Simulation summary

PET-OMat-S (machine-learned potential) run on Cd₂SSe (P4̄m2), +1.5% equibiaxial strain in (001) finished: lowest zone-center optical phonon frequency (negative if imaginary) = 49.66 cm-1
DFT (r2SCAN) run on Hf2Ti2S7Se (Cm) finished: theoretical density = 4.809 g/cc, nearest-neighbor distance averaged over all atoms = 2.434 Å, a-axis lattice constant = 12.26 Å, unit cell dimension b = 7.343 Å, length of lattice vector c = 7.030 Å, lattice parameter β (conventional cell) = 124.4 degrees
PBE+D3 run on InGaS₂ (P6̄m2) finished: hole effective mass (harmonic mean over directions) = 0.336 m0
SevenNet-l3i5 (machine-learned potential) run on CoNi₂Si₆ (I4/mmm), +1% equibiaxial strain in (110) finished: V/N = 13.2 Å³ per atom
DFT (PBEsol) run on elemental silicon-XII, -0.5% equibiaxial strain in (0001) finished: ε⊥ (normal to the (0001) plane) = 0.316 %
DFT (PBEsol) run on SnGe₂O₆ (C2/c) finished: lowest zone-center optical phonon frequency (negative if imaginary) = 57.15 cm-1
DFT (PBE) run on MgAuP (Pnma) finished: enthalpy of formation = -0.32 eV/atom
DFT (r2SCAN) run on Li₂SbNbO₆ (R3) finished: V/N = 10.4 Å³ per atom
SCAN run on HfMoN₂ (P3̄m1), uniaxial strain ∥ [11̄00]: +1.5% (remark: doubtful) finished: Fermi-surface average of vF = 3.500 10⁵ m/s
PET-OMat-S (machine-learned potential) run on KFeHf₂O₆ (Pmmm) finished: G_VRH = 55.66 GPa, isotropic Young's modulus in the Voigt–Reuss–Hill (VRH) scheme = 147.7 GPa, Poisson's ratio (Hill) = 0.326, polycrystalline longitudinal sound velocity = 5.870 km/s, transverse elastic wave velocity in the polycrystal = 2.981 km/s, Debye temperature ΘD from the average sound velocity = 407.7 K
DFT (r2SCAN) run on TaNbP₂ (Imm2), Imm2 ordered phase, 33% dissimilar pairs finished: a-axis lattice constant = 3.326 Å, unit cell dimension b = 3.331 Å, length of lattice vector c = 34.33 Å, theoretical density = 8.798 g/cc, nearest-neighbor distance averaged over all atoms = 2.532 Å
DFT (PBE) run on Ga3AsSb2 (Imm2), -1.6% uniaxial strain along [100] finished: distance from gallium to the furthest atom in its first coordination sphere = 2.687 Å, mean strain normal to the load axis = 0.347 %
PW91 run on Hf₃ZrO₈ (I4̄2m) (remark: doubtful) finished: hole effective mass (harmonic mean over directions) = 1.203 m0
PET-OMat-S (machine-learned potential) run on Cd₂MgS₂Se (P3m1) finished: V/N = 26.3 Å³ per atom
PET-OMat-S (machine-learned potential) run on GaBP2 (P-4m2) finished: V/N = 15.9 Å³ per atom
DFT (r2SCAN) run on YScInN₃ (P3m1), uniaxial strain ∥ [0001]: -1% finished: CBM effective mass = 0.50 m0
DFT (r2SCAN) run on LiBVO4 (Pnma) finished: maximum local spin moment = 1.080 μB
DFT (r2SCAN) run on FePt₂Ni (P6̄m2) (remark: doubtful: it includes the strain energy of another functional's geometry) finished: enthalpy of formation = -0.13 eV/atom
DFT (PBE) run on Zr₃S (P6₃22) finished: V/N = 21.8 Å³ per atom
PET-MAD-S 1.6 (machine-learned potential) run on MgCu₂GeTe₄ (I4̄) finished: enthalpy of formation = -0.34 eV/atom
WC run on Ti3Zn (Pmm2), -1.5% biaxial strain in the (001) plane finished: N(E) within ~0.2 eV of EF = 1.067 states/eV per atom, Fermi-surface average of vF = 1.575 10⁵ m/s, strain energy per atom = 4.769 meV per atom, average in-plane stress (tensile positive) = -3.009 GPa
PET-OMAD-S (machine-learned potential) run on Zr4O7Te (Pmm2), -2.4% uniaxial strain along [010] finished: strain energy per atom = 4.416 meV per atom, longitudinal stress in uniaxial tension (+) or compression (−) = -3.990 GPa
DFT (PBEsol) run on MgCu₂CoO₄ (Pm) finished: V/N = 11.3 Å³ per atom
PET-OMat-S (machine-learned potential) run on PbGe₇ (P3m1) finished: lowest zone-center optical phonon frequency (negative if imaginary) = 31.10 cm-1
DFT (PBEsol) run on SiGe (Cm), +3.6% equibiaxial strain in (001) (remark: doubtful) finished: strain energy per atom = 27.06 meV per atom
DFT (PBEsol) run on TiGa (P4/nmm), on the lattice of TiAl finished: N(E) within ~0.2 eV of EF = 0.919 states/eV per atom, Fermi-surface average of vF = 2.685 10⁵ m/s
RPBE run on dizinc stannate (Pbam) (remark: doubtful) finished: hole effective mass (harmonic mean over directions) = 4.445 m0
DFT (PBEsol) run on zinc blende beryllium selenide (remark: without LO-TO splitting) finished: highest-frequency Γ mode without LO–TO splitting = 509 cm-1 [experiment: BeSe (F-43m): highest zone-centre phonon 501 cm⁻¹ (film, Raman scattering)]
PET-OMat-S (machine-learned potential) run on Pd₂GeSi (P2₁) finished: V/N = 15.5 Å³ per atom
DFT (r2SCAN) run on CoNiGeSi (Pmc2₁) finished: N(E) within ~0.2 eV of EF = 0.305 states/eV per atom
DFT (PBE) run on In4NPAs2 (Pm), -2.4% uniaxial strain along [010] finished: distance from indium to the furthest atom in its first coordination sphere = 2.642 Å, mean strain normal to the load axis = 0.704 %
LAK run on W₃Mo₂ (I4/mmm) finished: N(E) within ~0.2 eV of EF = 0.436 states/eV per atom